Calculated properties

With MS2, we obtain for ZrPd2Ga intermetallic (Fm-3m, #225) a volume of 16.2 Å³ per atom. With r²SCAN, we obtain for SrPbC4N4S4 (C2) a volume of 19.1 Å³ per atom. With r2SCAN+rVV10, we obtain for ordered Ge0.5Si0.5C (P-6m2, #187) (ε_[1-100] = +1%, uniaxial) a volume of 15.1 Å³ per atom. Calculations on NiAu intermetallic (P4/nmm, #129) (pressure: 8 GPa) with r²SCAN yield a volume of 13.5 Å³ per atom. With vdW-DF-C09, we obtain for scandium gallium aluminum nitride (ScGaAlN3) (I4mm, #107) (ε_[001] = +0.8%, uniaxial) a volume of 9.9 Å³ per atom. Experiment gives Li2S (Fm-3m) a volume of 15.62 Å³/atom (diffraction). Calculations on antifluorite lithium sulphide (Fm-3m, #225) with GGA-PBEsol yield a volume of 15.1 Å³ per atom. With r²SCAN, we obtain for Y4AgZn intermetallic (P4/mmm, #123) a volume of 27.0 Å³ per atom. With r²SCAN, we obtain for CaLaPdZn intermetallic (F-43m, #216) a volume of 24.2 Å³ per atom. With HSE, we obtain for copper bismuth oxide (CuBi3O6) (P2/m, #10) a volume of 14.6 Å³ per atom. Calculations on indium gallium phosphide (In2GaP3) (P3m1, #156) (-2.25% isotropic strain within the (0001) plane) with PBEsol+D3(BJ) yield a volume of 22.4 Å³ per atom. With MACE-MPA-0 (machine-learned potential), we obtain for K2YO6I (Fm-3m, #225) a volume of 14.6 Å³ per atom. Measurements on NbAs (I41md) find a volume of 17.39 Å³/atom (diffraction). With HSE, we obtain for NbAs (niobium arsenide) (I41md, #109) a volume of 17.2 Å³ per atom. With PET-OMat-S (machine-learned potential), we obtain for MnCuGa intermetallic (P63/mmc, #194) a volume of 13.4 Å³ per atom. With r²SCAN, we obtain for magnesium yttrium indium oxide (MgY2InO) (P4/mmm, #123) a volume of 22.0 Å³ per atom. With HSEsol, we obtain for AgHfPd intermetallic (P4/nmm, #129) a volume of 17.5 Å³ per atom. With HISS, we obtain for La4Pt intermetallic (P2/m, #10) (remark: doubtful: it relaxed to a cell whose proportions differ from the given one's by over 8%) a volume of 37.6 Å³ per atom.